Sr2TiN2Br2 (I4/mmm); HSE; theoretical band gap: 1.07 eV
cubic PbTiO3; HSE; theoretical band gap: 2.71 eV
trigonal Cd2Zn2S3Se (P3m1); LDA (VWN); theoretical band gap: 0.92 eV
monoclinic In3AlN4 (Cm), +1.5% biaxial strain parallel to (001), zero out-of-plane strain; r²SCAN; theoretical band gap: 0.66 eV
Hf2S (P63/mmc), at 12 GPa; GGA-PBE; theoretical band gap: 0.00 eV
TaNbMoP3 (P3m1), +1% biaxial strain in the (0001) plane; GGA-PBE; theoretical band gap: 0.00 eV
cubic SnO2 (P213); r2SCAN+D3(BJ); theoretical band gap: 2.73 eV [experimental value: SnO2 (rutile, P42/mnm): band gap = 3.5 eV]
cubic GeF2 (Fm-3m); GW (G₀W₀@PBE); theoretical band gap: 5.39 eV
3R graphite (C), (0001) biaxial strain, ε = +1.5%; rev-vdW-DF2; theoretical band gap: 0.00 eV [experimental value: unstrained C (diamond, Fd-3m): band gap = 5.4 eV (298 K)]
γ-GaSe (R3m), +1% biaxial strain in the (0001) plane; PBE+D3(BJ); theoretical band gap: 0.55 eV [experimental value: unstrained GaSe (R3m): band gap = 2.01 eV (295 K, photoluminescence peak)]
trigonal InGa2As3 (P3m1); r²SCAN; theoretical band gap: 0.28 eV
W2S3Se, sheet; GGA-PBE; theoretical band gap: 1.85 eV
GaBP2 (P3m1), +0.5% biaxial strain in the (0001) plane; GW (G₀W₀@PBEsol); theoretical band gap: 1.03 eV
tetragonal PbHfO3 (P4mm); GGA-PBE; theoretical band gap: 2.27 eV [experimental value: PbHfO3 (perovskite, Pbam): band gap = 3.4 eV (optical measurement)]
orthorhombic Ru3Co2NiAl6 (Cmmm); GGA-PBEsol; theoretical band gap: 0.00 eV
1T-SnSSe; GW (G₀W₀@PBE); theoretical band gap: 1.36 eV [experimental value: SnSSe (alloy, P-3m1): band gap = 1.59 eV (nanostructure, diffuse reflectance)]
ilmenite KSbO3, [0001]–[11-20] shear strain: +2.25%; GGA-PBE; theoretical band gap: 2.67 eV
cubic RbGeI3; r²SCAN; theoretical band gap: 0.49 eV
trigonal GaSbN2 (P3m1), at 0.5 GPa; GW (G₀W₀@PBE); theoretical band gap: 0.48 eV
rhombohedral In3AlP2Bi2 (R3m); GGA-PBEsol; theoretical band gap: 0.00 eV
CdZnCl4 (P2/m); GW (G₀W₀@PBE); theoretical band gap: 5.65 eV
monoclinic NiPS3 (C2/m); HSEsol; theoretical band gap: 2.74 eV [experimental value: optical gap = 1.6 eV (monoclinic)]
orthorhombic TiRu3O8 (Immm); GGA-PBE; theoretical band gap: 0.00 eV
orthorhombic KCuO2 (Cmcm); r2SCAN0; theoretical band gap: 3.97 eV
WSSe, sheet, +1% biaxial strain in its plane; GFN1-xTB (tight binding); theoretical band gap: 1.93 eV
rhombohedral RbZn2BO3F2 (R32); AM05; theoretical band gap: 3.77 eV
D022 TiAl3, at 1.5 GPa; r²SCAN; theoretical band gap: 0.00 eV [experimental value: TiAl3 (phase not stated) at ambient pressure: band gap = 0 eV (metallic, no gap)]
A-La2O3; HSE; theoretical band gap: 5.29 eV [experimental value: band gap = 5.4 eV (single crystal, optical absorption edge)]
orthorhombic Pb2ZrTiO6 (Amm2); GGA-PBEsol; theoretical band gap: 2.20 eV
NiTi2S2Se2 (Cm), -3% uniaxial strain along [100], other dimensions held; GGA-PBE; theoretical band gap: 0.00 eV
monoclinic Mn2P2S3Se3 (Cm), (001) biaxial strain, ε = -1%; rev-vdW-DF2; theoretical band gap: 0.68 eV
In4Ga3P3Sb4 (Cm), at 1.5 GPa; MS2; theoretical band gap: 0.32 eV